DFT results

Ca3Ti2N6 (space group #12) by r2SCAN => maximum local magnetic moment 0.34 Bohr magnetons, magnetic polarization J 0.00 T, min(E_non-FM) − EFM -42 meV per magnetic atom
CoMnSi2N4 (space group #17) by r2SCAN => maximum local magnetic moment 3.71 Bohr magnetons, magnetic polarization J 0.00 T, min(E_non-FM) − EFM -295.2 meV per magnetic atom
Ag5Fe3Ga2S10 (space group #6) by r2SCAN => maximum local magnetic moment 3.44 Bohr magnetons, magnetic polarization J 0.00 T, min(E_non-FM) − EFM -405 meV per magnetic atom
V3Fe3BeB2 (space group #189) by PBE => maximum local magnetic moment 0.68 Bohr magnetons, magnetic polarization J 0.04 T, abs(P(EF)) 19 %, min(E_non-FM) − EFM -10 meV per magnetic atom
ScNbVB6 (space group #187) by r2SCAN => maximum local magnetic moment 0.82 Bohr magnetons, magnetic polarization J 0.00 T, abs(P(EF)) 0.0 %, min(E_non-FM) − EFM -9 meV per magnetic atom
Fe4BeB (space group #97) by r2SCAN => maximum local magnetic moment 2.62 Bohr magnetons, magnetic polarization J 1.98 T, abs(P(EF)) 40 %, min(E_non-FM) − EFM 176 meV per magnetic atom
NaGdCu6O8 (space group Pm-3) by r2SCAN => maximum local magnetic moment 6.86 Bohr magnetons, magnetic polarization J 0.00 T
Pd2MnSn (space group #225) by r2SCAN+rVV10 => maximum local magnetic moment 4.18 Bohr magnetons, magnetic polarization J 0.79 T, abs(P(EF)) 10 %, min(E_non-FM) − EFM 31 meV per magnetic atom; vs experimental value: ordered moment 4.23 μB (for Mn, magnetic and neutron diffraction study), saturation moment per atom 1.058 μB (saturation magnetisation)
MnIrP (space group P4/nmm) by r2SCAN+rVV10 => maximum local magnetic moment 3.56 Bohr magnetons, magnetic polarization J 0.00 T, abs(P(EF)) 0.0 %, min(E_non-FM) − EFM -8 meV per magnetic atom
W2Mn3B5 (space group Cmcm) by r2SCAN => maximum local magnetic moment 2.64 Bohr magnetons, magnetic polarization J 0.00 T, abs(P(EF)) 0.0 %, min(E_non-FM) − EFM -60.5 meV per magnetic atom
ZrCr2H2 (space group #82) by PBE => maximum local magnetic moment 0.99 Bohr magnetons, magnetic polarization J 0.00 T, abs(P(EF)) 0.0 %, min(E_non-FM) − EFM -13 meV per magnetic atom
Cs3V2Cl9 (space group P63/mmc) by r2SCAN+U (remark: the magnetic order is undecided) => maximum local magnetic moment 1.71 Bohr magnetons, magnetic polarization J 0.00 T, min(E_non-FM) − EFM -1 meV per magnetic atom
Na7Fe6O13 (space group R-3) by r2SCAN+U (remark: the magnetic order is undecided) => maximum local magnetic moment 3.86 Bohr magnetons, magnetic polarization J 0.44 T, min(E_non-FM) − EFM -37 meV per magnetic atom
LiLa2ReO6 (space group #14) by PBE => maximum local magnetic moment 0.79 Bohr magnetons, magnetic polarization J 0.00 T, min(E_non-FM) − EFM -3 meV per magnetic atom
Cs2NdBiO5 (space group Imma) by r2SCAN (remark: 4f moments left out; the magnetic order is undecided) => maximum local magnetic moment 0.38 Bohr magnetons, magnetic polarization J 0.05 T, abs(P(EF)) 73 %, min(E_non-FM) − EFM 0.0 meV per magnetic atom
Sr2MnNbO6 (space group I4/mmm) by r2SCAN => maximum local magnetic moment 3.31 Bohr magnetons, magnetic polarization J 0.00 T, abs(P(EF)) 0.0 %, min(E_non-FM) − EFM -12 meV per magnetic atom
Rb3GdCl6 (space group #167) by r2SCAN+rVV10 (remark: the magnetic order is undecided) => maximum local magnetic moment 6.94 Bohr magnetons, magnetic polarization J 0.24 T, min(E_non-FM) − EFM 0.0 meV per magnetic atom
Mg2FeWO6 (space group P1) by r2SCAN+U => maximum local magnetic moment 3.88 Bohr magnetons, magnetic polarization J 0.00 T, min(E_non-FM) − EFM -117 meV per magnetic atom
NiCrVO5 (space group #15) by r2SCAN+rVV10 (remark: the magnetic order is undecided) => maximum local magnetic moment 2.31 Bohr magnetons, magnetic polarization J 0.00 T, min(E_non-FM) − EFM -33 meV per magnetic atom
L10 NiCu by r2SCAN => maximum local magnetic moment 0.37 Bohr magnetons, magnetic polarization J 0.20 T, abs(P(EF)) 57 %, min(E_non-FM) − EFM 6 meV per magnetic atom
Cs4Cr3Br2Cl10 (space group #8) by r2SCAN (remark: the magnetic order is undecided) => maximum local magnetic moment 3.40 Bohr magnetons, magnetic polarization J 0.08 T, min(E_non-FM) − EFM -1 meV per magnetic atom
Sr5Fe2O9 (space group I4/mmm) by r2SCAN (remark: the magnetic order is undecided) => maximum local magnetic moment 3.14 Bohr magnetons, magnetic polarization J 0.42 T, abs(P(EF)) 42 %, min(E_non-FM) − EFM 0.0 meV per magnetic atom
BaFeAs2 (space group P21/m) by PBE => maximum local magnetic moment 2.14 Bohr magnetons, magnetic polarization J 0.00 T, abs(P(EF)) 0.0 %, min(E_non-FM) − EFM -103 meV per magnetic atom
Mn2TiRuO6 (space group #146) by r2SCAN+U => maximum local magnetic moment 4.04 Bohr magnetons, magnetic polarization J 0.85 T, min(E_non-FM) − EFM 23.8 meV per magnetic atom